Computed values

With r2SCAN, we obtain for P2Te2O9 in Cc a shear modulus of 42 GPa and a Young's modulus of 101 GPa.
Calculations on KZrSnF7 in Pmna (gap: G0W0, wavelength: 589, thickness: 500) with G₀W₀@r2SCAN yield a theoretical band gap by G0W0 to which the spectrum is moved of 7.36 eV.
Calculations on Mn6FeRh in P4/mmm with r2SCAN yield a bulk modulus of 118 GPa.
Calculations on Y5GeS4(310) in I4/m with r2SCAN yield a work function of 2.6 eV.
With r2SCAN, we obtain for AuGaSn in P4/nmm a volume of 22 Å³ per atom.
Calculations on Sr4(CN2)N2 in Pnma with Boltzmann equation in r2SCAN yield a mean width of the phonons, as a share of their frequency, in r2SCAN at 300 K of 9.9 %.
Calculations on Li2TeO4 in P4122 with r2SCANh (remark: without LO-TO splitting) yield a top optical phonon of 807 cm⁻¹.
Calculations on Sc2GeAs in Cmcm with phonons alone in r2SCAN, at 300 K yield a mean free path of electrons at 300 K in r2SCAN, with any correction for spin-orbit coupling of 9.7 nm and a phonon-limited resistivity at 300 K of 34.74 μΩ cm.
With r2SCAN, we obtain for SrRuO4 in P2/c a largest atomic moment of 0.78 μB, a magnetisation of 0.00 T and a lead of parallel spins over the best other order of -38 meV per magnetic atom.
With r2SCAN, we obtain for Ce7ZrO16 in P4/mmm a density of 7.02 g/cm³, an energy above competing phases of 24 meV/atom and a cohesive energy of 6.99 eV/atom.
With r2SCAN+DMFT at 600 K with a fixed double counting, we obtain for Mn3FeRh2As3 in Amm2 a resistivity's change with a tenth of the assumed scattering rate of 2 %, a paramagnet's power factor at 600 K by DMFT of 0.4 μW/(cm K²) and an electrons' thermal conductivity at 600 K by DMFT of 6.66 W/(m K).
With AMSET without the carriers' screening of phonons (r2SCAN's bands fitted to HSE06's, with spin-orbit coupling), we obtain for pyroxene-type BiGaO3 a share of polar phonons in the pure crystal's scattering of holes at 600 K of 99 %, a ratio of the best axis's peak power factor with holes at 600 K by AMSET to the worst axis's at that doping of 3.5, a peak power factor with holes at 600 K by AMSET along the best axis of 5.3 μW/(cm K²), a conductivity with 10¹⁹ holes per cm³ at 600 K by AMSET of 2 S/cm and a mobility with 10¹⁹ holes per cm³ at 600 K by AMSET of 1 cm²/(V s).
With r2SCAN+rVV10, we obtain for AlV3O9 in C2/c a density of 2.90 g/cm³, an energy above competing phases of 25 meV/atom and a cohesive energy of 6.06 eV/atom.
With HSE06, we obtain for Rb3TlO3 in P21/c a theoretical band gap of 2.9 eV.
With r2SCAN, we obtain for YCu2Ge2(103) in I4/mmm a work function of 4.1 eV.
Calculations on Mg2HgF6 in P4_2/mnm with r2SCAN yield a bulk modulus of 95 GPa.
With the Bethe-Salpeter equation (on r2SCAN's bands), we obtain for strontium zirconium trioxide in Pnma a binding energy of the lowest singlet exciton by the Bethe-Salpeter equation of 0.617 eV, a height of the lowest singlet exciton above the lowest triplet of 19.7 meV, a best-polarised oscillator strength of the first bright exciton of 1.4 per nm³, a total oscillator strength of the first bright exciton of 0.46 per nm³, a separation of the lowest singlet from the first that isn't dark of 201 meV and a height of the first bright exciton above the lowest singlet of 201 meV.
Calculations on Gd3Ni6Si2 in Im-3m with r2SCAN yield a shear modulus of 68 GPa and a Young's modulus of 172 GPa.
Calculations on Ca4Bi2O9 in P-3c1 with r2SCAN yield a shear modulus of 50 GPa and a Young's modulus of 131 GPa.
With strained cells' levels (r2SCAN, without spin-orbit coupling), we obtain for Cu2SiSe3 in Cc a holes' deformation potential of 2.1 eV.
Calculations on CaLaFeSnO6 in Pc with r2SCAN+U yield a density of 6.01 g/cm³ and an energy above competing phases of 30 meV/atom.
Calculations on FeCo3B4 in Pm with r2SCAN yield a density of 7.46 g/cm³, an energy above competing phases of 26 meV/atom, a cohesive energy of 5.68 eV/atom and a states at Fermi level of 0.28 per eV per atom.
With r2SCAN, we obtain for sulvanite copper niobium selenide in P-43m a lattice thermal conductivity in its best direction at 300 K by the Boltzmann equation in r2SCAN of 5.61 W/(m K).
With r2SCAN, we obtain for CoNi7 in Fm-3m an energy of formation of 0.0 eV per atom.
Calculations on BaSrZnWO6 in F-43m with HSE06 yield a theoretical band gap of 4.6 eV. As measured, BaSrZnWO6 (Fm-3m) has a band gap of 3.5 eV (powder, 295 K, diffuse reflectance).
With r2SCAN+U, we obtain for kusachiite (bismuth cuprate) an energy of formation of -1.2 eV per atom.
Calculations on Ba3BiO in Pm-3m with r2SCAN+rVV10, with independent particles yield a film's extinction coefficient k at 193 nm of 1.27 and a film's refractive index n at 193 nm of 1.06.
Calculations on the (0001) surface of Tl2Mn3F8 in R-3m with r2SCAN+U yield an ionization potential of 4.9 eV.
Calculations on stannite Cu2CdSiTe4 with r2SCANh (remark: without LO-TO splitting) yield a top optical phonon of 362 cm⁻¹.
Calculations on Ba4GeP4 in P-43n with r2SCAN+rVV10 yield a net moment of 0.0 μB per atom.
With r2SCAN, we obtain for anti-NiAs-type niobium(III) nitride(10-10) a surface energy of 2.5 J/m².
With r2SCAN+rVV10, we obtain for Sr3Lu4O9 in R32 an energy of formation of -3.5 eV per atom.